Calculated properties

formula, symmetry, case, functional, remark, result, lab value
trigonal SnGe2Se3, "P3m1, no. 156", at 300 kelvin, r2SCAN+rVV10, -, κ_L along a 1.6 W m⁻¹ K⁻¹; κ_lat (b axis) 1.6 W m⁻¹ K⁻¹; κ_ph ∥ c 1.1 W m⁻¹ K⁻¹, -
triclinic AlGaZnTeSe3, "P1, no. 1", at 300 kelvin, r2SCAN+rVV10, -, κ_L along a 7.1 W m⁻¹ K⁻¹; κ_lat (b axis) 7.1 W m⁻¹ K⁻¹; κ_ph ∥ c 9.0 W m⁻¹ K⁻¹, -
tetragonal MoTiCu6Se8, "P-42m, no. 111", at 300 kelvin, r2SCAN, -, κ_L along a 5.1 W m⁻¹ K⁻¹; κ_lat (b axis) 5.1 W m⁻¹ K⁻¹; κ_ph ∥ c 5.3 W m⁻¹ K⁻¹, -
monoclinic Ru3Ba2O10, "C2/m, no. 12", at 600 kelvin, r2SCAN, -, lattice thermal conductivity κ_L 1.1 W m⁻¹ K⁻¹; isotope-pure lattice thermal conductivity (LTC) 1.1 W m⁻¹ K⁻¹; lattice contribution to the thermal conductivity with 100 nm grains 1.0 W m⁻¹ K⁻¹; phononic thermal diffusivity 0.37 mm²/s; C_V per unit volume 2.97 MJ/(m³ K); specific-heat-weighted anharmonic phonon linewidth in percent of frequency 7.4, -
MoSeS, P-3m1, at 300 K, r2SCAN+rVV10, -, κ_L along a 66 W m⁻¹ K⁻¹; κ_lat (b axis) 66 W m⁻¹ K⁻¹; κ_ph ∥ c 2.5 W m⁻¹ K⁻¹, -
alpha-sodium ferrite, "R-3m, no. 166", at 300 kelvin, r2SCAN+U, -, κ_L along a 14 W m⁻¹ K⁻¹; κ_lat (b axis) 14 W m⁻¹ K⁻¹; κ_ph ∥ c 7.4 W m⁻¹ K⁻¹, -
monoclinic RuPS, "P21/c, no. 14", at 600 kelvin, r2SCAN, -, κ_L along a 18 W m⁻¹ K⁻¹; κ_lat (b axis) 17 W m⁻¹ K⁻¹; κ_ph ∥ c 19 W m⁻¹ K⁻¹, -
Nd2Te3, Pnma, at 600 K, r2SCAN+rVV10, -, lattice thermal conductivity κ_L 1.0 W m⁻¹ K⁻¹; isotope-pure lattice thermal conductivity (LTC) 1.1 W m⁻¹ K⁻¹; lattice contribution to the thermal conductivity with 100 nm grains 0.92 W m⁻¹ K⁻¹; phononic thermal diffusivity 0.83 mm²/s; C_V per unit volume 1.27 MJ/(m³ K); specific-heat-weighted anharmonic phonon linewidth in percent of frequency 2.5, -
trigonal In2Mg2SeS4, "P-3m1, no. 164", at 300 kelvin, r2SCAN+rVV10, -, κ_L along a 9.0 W m⁻¹ K⁻¹; κ_lat (b axis) 9.0 W m⁻¹ K⁻¹; κ_ph ∥ c 1.6 W m⁻¹ K⁻¹, -
orthorhombic holmium ferrite, -, at 300 kelvin, r2SCAN+U, -, lattice thermal conductivity κ_L 5.4 W m⁻¹ K⁻¹; isotope-pure lattice thermal conductivity (LTC) 5.4 W m⁻¹ K⁻¹; lattice contribution to the thermal conductivity with 100 nm grains 3.5 W m⁻¹ K⁻¹; phononic thermal diffusivity 1.8 mm²/s; C_V per unit volume 2.95 MJ/(m³ K); specific-heat-weighted anharmonic phonon linewidth in percent of frequency 2.5, -
orthorhombic Ba2SiN2, "Cmce, no. 64", at 300 kelvin, r2SCAN, "metallic, and in good metals electrons carry most of the heat; the lattice part leaves out scattering by electrons, so may be too high", lattice thermal conductivity κ_L 1.8 W m⁻¹ K⁻¹; isotope-pure lattice thermal conductivity (LTC) 1.8 W m⁻¹ K⁻¹; lattice contribution to the thermal conductivity with 100 nm grains 1.5 W m⁻¹ K⁻¹; phononic thermal diffusivity 1.1 mm²/s; C_V per unit volume 1.62 MJ/(m³ K); specific-heat-weighted anharmonic phonon linewidth in percent of frequency 3.9, -
Ca2ZnBiSb, Cmc21, at 300 K, r2SCAN+rVV10, -, lattice thermal conductivity κ_L 1.2 W m⁻¹ K⁻¹; isotope-pure lattice thermal conductivity (LTC) 1.2 W m⁻¹ K⁻¹; lattice contribution to the thermal conductivity with 100 nm grains 0.89 W m⁻¹ K⁻¹; phononic thermal diffusivity 0.85 mm²/s; C_V per unit volume 1.41 MJ/(m³ K); specific-heat-weighted anharmonic phonon linewidth in percent of frequency 3.4, -
tetragonal diindium pentatelluride, "I4/m, no. 87", at 300 kelvin, r2SCAN+rVV10, -, κ_L along a 2.2 W m⁻¹ K⁻¹; κ_lat (b axis) 2.2 W m⁻¹ K⁻¹; κ_ph ∥ c 3.1 W m⁻¹ K⁻¹, "In2Te5 (C2/c): thermal conductivity 0.916 W/(m K) (in the basal plane, 300 K, less the electrons' part, PPMS two-probe thermal transport), thermal conductivity 0.411 W/(m K) (along c, 300 K, less the electrons' part, PPMS two-probe thermal transport)"
Mg2B24C, P-4n2, at 300 K, r2SCAN, -, lattice thermal conductivity κ_L 12 W m⁻¹ K⁻¹; isotope-pure lattice thermal conductivity (LTC) 13 W m⁻¹ K⁻¹; lattice contribution to the thermal conductivity with 100 nm grains 7.5 W m⁻¹ K⁻¹; phononic thermal diffusivity 4.7 mm²/s; C_V per unit volume 2.52 MJ/(m³ K); specific-heat-weighted anharmonic phonon linewidth in percent of frequency 0.53, -
monoclinic Pr4Na2O2Cl9, "P21/m, no. 11", at 300 kelvin, r2SCAN, -, κ_L along a 0.53 W m⁻¹ K⁻¹; κ_lat (b axis) 0.93 W m⁻¹ K⁻¹; κ_ph ∥ c 0.48 W m⁻¹ K⁻¹, -
cubic magnesium thioaluminate, "Fd-3m, no. 227", at 600 kelvin, r2SCAN, -, lattice thermal conductivity κ_L 5.1 W m⁻¹ K⁻¹; isotope-pure lattice thermal conductivity (LTC) 5.2 W m⁻¹ K⁻¹; lattice contribution to the thermal conductivity with 100 nm grains 3.8 W m⁻¹ K⁻¹; phononic thermal diffusivity 2.4 mm²/s; C_V per unit volume 2.11 MJ/(m³ K); specific-heat-weighted anharmonic phonon linewidth in percent of frequency 3.2, -
orthorhombic GaBiSr2Se5, "Cmc21, no. 36", at 600 kelvin, r2SCAN+rVV10, -, lattice thermal conductivity κ_L 0.74 W m⁻¹ K⁻¹; isotope-pure lattice thermal conductivity (LTC) 0.74 W m⁻¹ K⁻¹; lattice contribution to the thermal conductivity with 100 nm grains 0.66 W m⁻¹ K⁻¹; phononic thermal diffusivity 0.49 mm²/s; C_V per unit volume 1.51 MJ/(m³ K); specific-heat-weighted anharmonic phonon linewidth in percent of frequency 4.8, -
hexagonal CuGd3GeS7, "P63, no. 173", at 600 kelvin, r2SCAN, -, lattice thermal conductivity κ_L 1.1 W m⁻¹ K⁻¹; isotope-pure lattice thermal conductivity (LTC) 1.1 W m⁻¹ K⁻¹; lattice contribution to the thermal conductivity with 100 nm grains 0.88 W m⁻¹ K⁻¹; phononic thermal diffusivity 0.57 mm²/s; C_V per unit volume 1.94 MJ/(m³ K); specific-heat-weighted anharmonic phonon linewidth in percent of frequency 4.3, -
tetragonal TiAg2Li2S4, "I-42m, no. 121", at 300 kelvin, r2SCAN, -, lattice thermal conductivity κ_L 1.6 W m⁻¹ K⁻¹; isotope-pure lattice thermal conductivity (LTC) 1.6 W m⁻¹ K⁻¹; lattice contribution to the thermal conductivity with 100 nm grains 0.96 W m⁻¹ K⁻¹; phononic thermal diffusivity 0.91 mm²/s; C_V per unit volume 1.76 MJ/(m³ K); specific-heat-weighted anharmonic phonon linewidth in percent of frequency 5.6, -
tetragonal MnZnMg2O4, "I-42m, no. 121", at 300 kelvin, r2SCAN+U, -, κ_L along a 41 W m⁻¹ K⁻¹; κ_lat (b axis) 41 W m⁻¹ K⁻¹; κ_ph ∥ c 30 W m⁻¹ K⁻¹, -
CoAsS, P213, at 600 K, r2SCAN, -, lattice thermal conductivity κ_L 13 W m⁻¹ K⁻¹; isotope-pure lattice thermal conductivity (LTC) 13 W m⁻¹ K⁻¹; lattice contribution to the thermal conductivity with 100 nm grains 8.8 W m⁻¹ K⁻¹; phononic thermal diffusivity 4.8 mm²/s; C_V per unit volume 2.79 MJ/(m³ K); specific-heat-weighted anharmonic phonon linewidth in percent of frequency 0.59, -
Sr3Te2S, P-3m1, at 600 K, r2SCAN+rVV10, -, κ_L along a 1.8 W m⁻¹ K⁻¹; κ_lat (b axis) 1.8 W m⁻¹ K⁻¹; κ_ph ∥ c 2.2 W m⁻¹ K⁻¹, -
triclinic NbMnMg2O6, "P1, no. 1", at 600 kelvin, r2SCAN+U, -, lattice thermal conductivity κ_L 3.9 W m⁻¹ K⁻¹; isotope-pure lattice thermal conductivity (LTC) 3.9 W m⁻¹ K⁻¹; lattice contribution to the thermal conductivity with 100 nm grains 3.2 W m⁻¹ K⁻¹; phononic thermal diffusivity 1.1 mm²/s; C_V per unit volume 3.60 MJ/(m³ K); specific-heat-weighted anharmonic phonon linewidth in percent of frequency 4.2, -
rhombohedral GaIn3O6, "R-3, no. 148", at 600 kelvin, r2SCAN, -, lattice thermal conductivity κ_L 5.6 W m⁻¹ K⁻¹; isotope-pure lattice thermal conductivity (LTC) 5.6 W m⁻¹ K⁻¹; lattice contribution to the thermal conductivity with 100 nm grains 3.8 W m⁻¹ K⁻¹; phononic thermal diffusivity 1.8 mm²/s; C_V per unit volume 3.18 MJ/(m³ K); specific-heat-weighted anharmonic phonon linewidth in percent of frequency 4.5, -